Compound  Space group  Case  Method  Remark  Result  measured
hexagonal EuGe2  P6/mmm, no. 191  (11-20) slab, t_film = 8.8 Å  PBE  -  net magnetization 2.31 Bohr magnetons per atom  -
rhombohedral GaInO3  R-3, no. 148  (0001) slab, t_film = 19.1 Å  HSE06@PBE  -  valence band maximum below the vacuum level 7.43 eV  -
ScCu2InO4  P-3m1  neutral In vacancy, 32-atom cell  PBE0  -  calculated largest energy gap near the Fermi level 1.791 eV; calculated E_LUMO − E_HOMO 0.000 eV; total spin magnetic moment of the cell 3 μB; largest atomic spin magnetic moment 0.299 μB  -
monoclinic Sn4Ni3Co3Te2S2  Cm, no. 8  -  PBEsol  -  average distance between S and its 3 nearest neighbours 2.149 angstrom; average distance between Te and its 3 nearest neighbours 2.444 angstrom  -
2H-AlP  -  (11-20) slab, t_film = 15.5 Å  LDA  doubtful: it includes the strain energy of another functional's geometry  surface energy σ 1.05 J/m^2  -
BiSbTe3  P2/m  sheet, 1 layer  HSE06  -  calculated min. direct gap 1.360 eV  -
AlLaGe  -  film, in (110) orientation,, thickness ≈ 8 Å, In substituted for the outermost Al  LDA  -  calculated energy band gap 0.00 eV  -
rhombohedral ZnCdNCl  R3m, no. 160  (11-20) slab, t_film = 3.5 Å  PBEsol  -  valence band maximum below the vacuum level 5.71 eV  -
hexagonal ZrNbN2  P-6m2, no. 187  (11-20) slab, t_film = 6.1 Å  PBEsol  -  mean distance to the closest neighbouring atom 2.090 angstrom; distance between the top and bottom atomic planes of the slab 4.556 angstrom; shortest nearest-neighbor distance 2.002 angstrom  -
tetragonal CrSi2  I4/mmm, no. 139  (110) slab, t_film = 4.3 Å  r2SCAN  doubtful  density of electronic states g(E) within roughly 0.2 eV on either side of the Fermi level 0.799 states/eV per atom  -
monoclinic ordered Zr0.5Ti0.5O2  P21, no. 4  (001) slab, t_film = 5.1 Å  PBE  -  conduction band minimum below the vacuum level 1.88 eV  -
Nb4CNS2  P-3m1  (11-20) surface, 5.0 Å film  PBE  -  surface energy σ 1.42 J/m^2  -
orthorhombic Ag2Mg  Immm, no. 71  -  LDA  -  compression modulus 99 GPa  -
rutile GeO2  -  (100) slab, t_film = 4.4 Å  MACE-MPA-0 (machine-learned potential)  -  surface energy σ 0.84 J/m^2  -
GeSiO4  Cmmm  (010) surface, 15.3 Å film  PBE  doubtful: it includes the strain energy of another functional's geometry  surface energy σ 0.94 J/m^2  -
trigonal ordered Ga0.5Al0.5N  P3m1, no. 156  (11-20) slab, t_film = 7.9 Å  PBE  -  valence band maximum below the vacuum level 5.67 eV  -
orthorhombic Al2InP2As  Imm2, no. 44  (100) slab, t_film = 6.0 Å  HSE06@PBE  -  conduction band minimum below the vacuum level 4.72 eV  -
pyrite-type CuS2  -  (001) slab, t_film = 11.5 Å  r2SCAN+D3(BJ)  doubtful: it includes the strain energy of another functional's geometry  surface energy σ 0.45 J/m^2  -
triclinic Mg4Ca2AsN3  P1, no. 1  point defect Na_Ca (5-fold site), 1/6 substitution  RPBE  doubtful  total spin magnetic moment of the cell 0.333 μB; largest atomic spin magnetic moment 0.095 μB  -
FeSb2  Pnnm  (001) surface, 4.7 Å film  LDA  doubtful  density of electronic states g(E) within roughly 0.2 eV on either side of the Fermi level 1.148 states/eV per atom  -
Sr2N  R-3m  (11-20) surface, 3.8 Å film  PBEsol  doubtful: the average over energy may be far from the value at the Fermi level itself, and can even change the other way  density of electronic states g(E) within roughly 0.2 eV on either side of the Fermi level 0.378 states/eV per atom  -
orthorhombic AlGaInSb3  Imm2, no. 44  (100) slab, t_film = 4.4 Å  PBE+D3  doubtful: it includes the strain energy of another functional's geometry  surface energy σ 0.51 J/m^2  -
MgGeN2  P3m1  (11-20) surface, 4.8 Å film  PBEsol  -  conduction band minimum below the vacuum level 4.41 eV  -
theta-Al2O3  -  neutral point defect V_O (site 2 of 3), supercell of 30 atoms, under aluminum-rich conditions  revPBE+D3  doubtful: it includes the strain energy of another functional's geometry  formation energy 1.30 eV  -
Pd  Fm-3m  (110) surface, 5.5 Å film  PBEsol  -  surface energy σ 2.02 J/m^2  Pd (fcc, Fm-3m): mean surface energy 2.1 J/m²
tetragonal TiZrSr2O6  I4/m, no. 87  (100) slab, t_film = 11.2 Å  PBE+U  doubtful: it includes the strain energy of another functional's geometry  surface energy σ 0.96 J/m^2  -
CrB-type CaSi  -  -  LDA  doubtful: it includes the strain energy of another functional's geometry  enthalpy of formation -0.62 eV atom⁻¹  formation enthalpy -99.21 kJ/mol (powder, 298 K, Knudsen effusion mass spectrometry and microbalance)
NiCr2O4  Fd-3m  neutral Cr-on-Ni antisite, 28-atom cell  PBEsol  -  density of electronic states g(E) within roughly 0.4 eV on either side of the Fermi level 0.559 states/eV per atom; spin polarization around the Fermi energy 48.91 %; total spin magnetic moment of the cell 14.64 μB; largest atomic spin magnetic moment 2.850 μB  -
Ga2AlN3  Imm2  Si substituting for Ga, 1 in 10  PBEsol  -  calculated largest energy gap near the Fermi level 2.545 eV; calculated E_LUMO − E_HOMO 0.000 eV  Ga2AlN3 (alloy, P63mc): band gap 4.09 eV (film, photoluminescence peak)
monoclinic GeSi5C5Sn  Cm, no. 8  neutral point defect V_C (site 3 of 3), 36-atom supercell  PBEsol  -  mean radial displacement of the defect's first coordination shell (positive outward) 0.057 angstrom; max. displacement of host atoms 0.399 angstrom  -
orthorhombic Nb2TaC3  Immm, no. 71  -  PBEsol  doubtful: it includes the strain energy of another functional's geometry  enthalpy of formation -0.70 eV atom⁻¹  -
Bi3Se4  R-3m  -  PBE+D3(BJ)  -  cell volume per atom 28.2 Å^3/atom  volume 29.67 Å³/atom (diffraction)